DFT results

[r²SCAN] In₂Ga₂PAs₃ in R3m: cell volume per atom = 24.9 Å3/atom
[LDA] Ti₂Ni in I4/mmm, biaxially strained by +2.4% in the (001) plane: cell volume per atom = 13.9 Å3/atom [experiment: unstrained Ti2Ni (Fd-3m): volume 14.94 Å³/atom (diffraction)]
[LDA] InAl₄P₄Sb in R3m, [112̄0] axis strained uniaxially by +1.5%: cell volume per atom = 22.6 Å3/atom
[r²SCAN] Hf₂PdAl₃ in R3̄m: cell volume per atom = 16.9 Å3/atom